Computed values

crystal	space group	system	functional	result	measured
LiCr(SeO3)2	P3	(11-22) surface	r2SCAN+U	surface formation energy 0.7 J/m²	-
NaBiCl4	P2/c	-	an optimally tuned hybrid (PBE-based)	SR exact-exchange weight from optimal tuning 42.0 %; spread of the WF selected for tuning 1.33 Å²	-
beta-cristobalite-type germanium oxide	I4̄2d, tetragonal	-	HSE06	atomic volume 17 Å^3/atom	GeO2 (P42/mnm): volume = 9.26 Å³/atom (diffraction)
LaSiO	P3̄m1, trigonal	-	r2SCAN	bulk modulus B0 84 GPa	-
Ca₃VO₄	Pm3̄m, cubic	temperature: 300, mass of: Ca, mass: 173.0	Boltzmann equation in PET-OMat, on a structure that the potential relaxed and DFT didn't, with Ca's mass set to 173	orientationally averaged κph at T = 300 K from the BTE with a machine-learned force field and an artificial mass for one element 10.18 W/(m·K); lattice thermal conductivity along the most conductive direction at 300 K from the Boltzmann transport equation (machine-learned potential, atomic mass of one element changed) 10.18 W/(m·K); Boltzmann-transport lattice thermal conductivity κl along the poorest-conducting direction at 300 K from a machine-learned force field after mass substitution on one element 10.18 W/(m·K); ratio of maximum to minimum directional lattice thermal conductivity at 300 K from the Boltzmann transport equation with a machine learning potential and a modified atomic mass for one element 1.00; MLIP-BTE mean phonon thermal conductivity κph at 300 K with no isotopic disorder and the atomic mass of one element replaced 10.45 W/(m·K); MLIP-BTE average phonon linewidth normalized by frequency at 300 K with mass substitution on one element 5.15 %	-
PdSnSe	Pca2₁, orthorhombic	-	r2SCAN	mass density 7.97 g/cm^3; E_hull (compound itself excluded from the hull) -44 meV/atom; cohesive energy (E_coh) 3.82 eV atom⁻¹; DOS(EF) 0.05 per eV per atom	-
dibismuth tetroxide(110) slab	C2/c, monoclinic	-	r2SCAN+rVV10	ionization potential 5.1 eV	-
Rb₂Te₂	Pbam, orthorhombic	-	r2SCAN+rVV10	calculated Kane parameter Ep for the transition across the lowest direct bandgap 0.00 eV	-
Rb6Bi2O	R-3	-	r2SCAN	mass density 4.40 g/cm^3; E_hull (compound itself excluded from the hull) 99 meV/atom; cohesive energy (E_coh) 1.96 eV atom⁻¹	-
potassium fluoride	P6₃/mmc, hexagonal	-	r2SCAN	atomic volume 19 Å^3/atom	KF (Fm-3m): volume = 19.11 Å³/atom (diffraction)
Mg₅Ag₂Sb₄	P4̄2m, tetragonal	-	Meep, on r2SCAN with the gap of HSE06	polarization extinction ratio (PER) of the wire grid at 365 nm 52.2 dB; transmission of the wire grid at 365 nm 54 %	-
Na2TaNbO4	P-6m2	temperature: 300	Boltzmann equation in r2SCAN	average lattice thermal conductivity at 300 K from the Boltzmann transport equation with r2SCAN 32.26 W/(m·K); mode-averaged phonon linewidth normalized by frequency at 300 K with the r2SCAN meta-GGA 0.9 %; coherence fraction κC/(κP + κC) at 300 K from r2SCAN BTE calculations 1.00 %	-
Zn₃Be₂S₅	C2, monoclinic	-	HSE06	formation enthalpy -1.0 eV atom⁻¹	-
CaPb₄Te₅	I4/m, tetragonal	-	r2SCAN+rVV10	mass density 7.39 g/cm^3; E_hull (compound itself excluded from the hull) 9 meV/atom; cohesive energy (E_coh) 3.48 eV atom⁻¹	-
Ba₂Ca₂Zn₃As₃F₅	R3̄m, rhombohedral	-	r2SCAN	atomic volume 20 Å^3/atom	-
TiSi₂N₄	P6₃/mmc, hexagonal	-	r2SCAN with the gap of HSE06, with independent particles	film extinction coefficient at 193 nm 1.34; optical constant n of the film at a wavelength of 193 nm 3.03	-